Simulation summary

DFT (PBEsol) gives BaDy₂CuO₅ (space group Pnma, No. 62) a lattice constant a of 12.070 Å, a lattice constant b of 5.618 Å and a lattice constant c of 7.094 Å. Experimentally, BaDy2CuO5 (Pnma) has a = 12.248, b = 5.66, c = 7.173 Å (diffraction, on the paper's own axes).
HSEsol gives scheelite SrWO4 (space group I41/a) (remark: of the electrons alone, at long wavelengths) a refractive index of 1.82 and a birefringence of 0.00955. In experiments on it, the refractive index is 1.8719 (at 589 nm, along c).
r2SCAN meta-GGA gives InGaO₃ II a cohesive energy of 4.69 eV per atom.
rVV10 gives MgCr2O4 (space group Fd-3m) (remark: in its own antiferromagnetic order) a magnetic moment of 0.00 μB/atom.
r2SCANh gives Cs₃As (space group P6₃cm, No. 185) (after r2SCAN+rVV10 structural relaxation) a calculated least direct gap of 0.85 eV.
r2SCAN+D4 predicts that PrAs (space group Fm3̄m, No. 225) has a lattice constant a of 6.076 Å. When it is measured, a = 6.009 Å (NaCl type).
r2SCANh gives LaOBr (space group P4/nmm) a lattice constant a of 4.137 Å and a lattice constant c of 7.636 Å. In the lab, LaOBr (P4/nmm) shows a = 4.14, c = 7.36 Å (PbFCl type).
PBE0 gives LiNO₃ (space group R3̄c, No. 167) a calculated least direct gap of 6.46 eV.
PBE0 gives ThOTe (space group P4/nmm, No. 129) (remark: it relaxed far from the starting structure) a lattice constant a of 4.018 Å and a lattice constant c of 9.042 Å. When ThOTe (P4/nmm) is measured, a = 4.128, c = 7.558 Å (diffraction).
rev-vdW-DF2 gives R-phase BiFeO₃ a calculated least direct gap of 0.93 eV.
DFT (PBEsol) predicts that MoB-type WB has a volume of 10.3 Å³/atom. In the lab, it shows a volume of 10.27 Å³/atom (diffraction).
DFT (PBE) predicts that calcite-type MgCO₃ has an electronic permittivity of 2.76.
DFT (PBEsol) gives Fe₂As (space group P4/nmm, No. 129) (remark: in its own antiferromagnetic order) a magnetic moment of 0.00 μB/atom.
HSE06+D3 predicts that Cs2HfF6 (space group P-3m1) (remark: the highest of several in any direction) has a LO phonon at Γ of 536 cm⁻¹.
B3LYP gives grossite CaAl₄O₇ a lattice constant a of 12.902 Å, a lattice constant b of 8.919 Å, a lattice constant c of 5.483 Å and a cell angle β of 105.86 degrees. As measured, CaAl4O7 (C2/c) has a = 12.886, b = 8.883, c = 5.442 Å (295 K, powder X-ray diffraction, on the paper's own axes).
PET-OMat (a learned potential that was trained on PBE), at its own relaxed structure and not DFT's gives alpha-Zn₃P₂ a formation energy of -0.20 eV/atom. Experiment gives it a formation enthalpy of -159.1 kJ/mol (298 K).